At the Stillinger-Weber (force field) level, Cd5STe3Se in Pm shows a bulk modulus B0 of 48 GPa.
At the PET-OMAD-S (machine-learned potential) level, Ta2W4GaB7 in C2 shows a bulk modulus B0 of 275 GPa.
According to DFT-PBEsol, Sc4Rh2CuZn in R-3m has a bulk modulus B0 of 120 GPa.
According to PET-MAD-S 1.6 (machine-learned potential), Si6Ge5C in P31m has a bulk modulus B0 of 93 GPa.
According to DFT-PBEsol, Ga2Al5P4Sb3 in R3m has a bulk modulus B0 of 67 GPa.
At the DFT-r2SCAN level, A15 V3Pd in Pm-3n shows a bulk modulus B0 of 212 GPa.
At the PET-MAD-S 1.6 (machine-learned potential) level, SrLu2F8 in C2/m shows a bulk modulus B0 of 93 GPa.
According to MACE-MPA-0 (machine-learned potential), CaIrO4 in P2_1/c has a bulk modulus B0 of 106 GPa.
According to SevenNet-l3i5 (machine-learned potential), InGa2As2Sb in I-4m2 has a bulk modulus B0 of 46 GPa.
At the r²SCAN+D3(BJ) level, zirconium diselenide in R-3m shows a bulk modulus B0 of 33 GPa.
At the DFT-PBEsol level, rock-salt scandium monosulfide in Fm-3m shows a bulk modulus B0 of 111 GPa.
According to DFT-PBEsol, Rb2ScAlF4Cl4 in I4/mmm has a bulk modulus B0 of 50 GPa.
According to DFT-r2SCAN, MnFePt2Ni8 in C2/m has a bulk modulus B0 of 210 GPa.
At the DFT-PBEsol level, Co2PdSe4 in C2/m shows a bulk modulus B0 of 99 GPa.
According to DFT-PBEsol, MgCdZn4O6 in Cmmm (remark: doubtful: it relaxed to a cell whose proportions differ from the given one's by over 8%) has a bulk modulus B0 of 171 GPa.
According to SevenNet-0 (machine-learned potential), Hf3Zr3Ir4Cu2 in C2/m (remark: doubtful: it relaxed to a cell whose proportions differ from the given one's by over 8%) has a bulk modulus B0 of 154 GPa.
According to DFT-PBEsol, Th2NBiO in I-4m2 has a bulk modulus B0 of 101 GPa.
At the MACE-MPA-0 (machine-learned potential) level, LaNiCu2 in P-1 (remark: doubtful: it relaxed to a cell whose proportions differ from the given one's by over 8%) shows a bulk modulus B0 of 73 GPa.
According to DFT-PBEsol, InGa4P2As3 in I-4m2 has a bulk modulus B0 of 71 GPa.
According to DFT-r2SCAN, Cr2Pd2Ag3Au in Fmmm has a bulk modulus B0 of 126 GPa.
According to DFT-HSE06, Cs3Tl2GaO6 in C2/m has a bulk modulus B0 of 90 GPa.
Experimentally, Y2O3 (C-type cubic bixbyite, Ia-3) has a bulk modulus of 147 GPa (powder, high-pressure XRD). At the MACE-MPA-0 (machine-learned potential) level, yttria in R-3c shows a bulk modulus B0 of 134 GPa.
At the DFT-r2SCAN level, Cr3Fe2Ir4 in Immm (remark: not the ground state; doubtful) shows a bulk modulus B0 of 223 GPa.
According to DFT-PBEsol, TiCo2NiSi2 in P2_1/m has a bulk modulus B0 of 205 GPa.
According to PET-OMat-S (machine-learned potential), RhPtNiGa in F-43m has a bulk modulus B0 of 196 GPa.
According to PET-OMat-S (machine-learned potential), Zr3PdZn2 in P4/mmm has a bulk modulus B0 of 112 GPa.
At the DFT-PBEsol level, Ta2NbMo13 in P4/mmm shows a bulk modulus B0 of 267 GPa.
According to DFT-PBEsol, Hg3S2Se in Cmc21 has a bulk modulus B0 of 57 GPa.
According to MACE-MPA-0+D3(BJ) (machine-learned potential), AlIn3Ga6P10 in P1 has a bulk modulus B0 of 82 GPa.
At the DFT-PBEsol level, Sc3PdO in Cmcm shows a bulk modulus B0 of 119 GPa.
At the PET-OMat-S (machine-learned potential) level, RuFeAl2 in Fm-3m shows a bulk modulus B0 of 186 GPa.
According to EAM (force field), NiAu5Cu6 in Cmmm has a bulk modulus B0 of 119 GPa.